Calculated properties

PET-OMat-S (machine-learned potential) run on ordered Mg1.5Zn0.5IrSi (P3m1) finished: lowest zone-centre optic mode frequency (negative when imaginary) = 81.29 cm^-1
PET-OMat-S (machine-learned potential) run on AlAu3 (Pm-3m) finished: atomic volume = 17.3 Å^3/atom
DFT-PBEsol run on TiAuGa (F-43m) (remark: doubtful) finished: m_h* (harmonic average over directions) = 0.923 m_0
r2SCAN+SOC run on Ca2RhCuGa (Imm2) finished: atomic volume = 20.5 Å^3/atom
DFT (r2SCAN) run on ZnAl2Se4 (P-42m) finished: directionally averaged lattice thermal conductivity κ_L at 300 K = 11.70 W/m-K, κ_L perpendicular to c at 300 K = 12.97 W/m-K, c-axis lattice thermal conductivity at 300 K = 9.139 W/m-K, lattice thermal conductivity (κ_xx + κ_yy + κ_zz)/3 at 300 K with one isotope per element = 12.34 W/m-K
SevenNet-0+D3(BJ) (machine-learned potential) run on Al4PAs2Sb (I-4) finished: atomic volume = 23.3 Å^3/atom
DFT (r2SCAN) run on NiAs-type AlAs (P63/mmc), -1.2% biaxial strain in the (0001) plane finished: atomic volume = 17.8 Å^3/atom; vs experiment: unstrained AlAs (F-43m): volume 22.67 Å³/atom (diffraction)
hybrid DFT (HSE06) run on V4MoAl (P4/mmm), under an applied pressure of 2 GPa finished: lowest zone-centre optic mode frequency (negative when imaginary) = 88.66 cm^-1
PET-OMat-S (machine-learned potential) run on CaMgIn (I4/mmm) finished: lowest zone-centre optic mode frequency (negative when imaginary) = 64.81 cm^-1
SevenNet-0 (machine-learned potential) run on MoPt3 (P63/mmc) finished: formation energy = -0.36 eV atom⁻¹
DFT-PBEsol run on BiInSe2 (R-3m) finished: Hill shear modulus = 22.75 GPa, Young's modulus (Voigt–Reuss–Hill average) = 57.92 GPa, elastic stiffness c11 = 78.01 GPa, elastic stiffness c12 = 23.94 GPa, elastic stiffness c13 = 33.45 GPa, elastic stiffness c33 = 50.01 GPa
DFT-PBEsol run on Rh3CuTi4 (P4/mmm) finished: lowest zone-centre optic mode frequency (negative when imaginary) = 68.90 cm^-1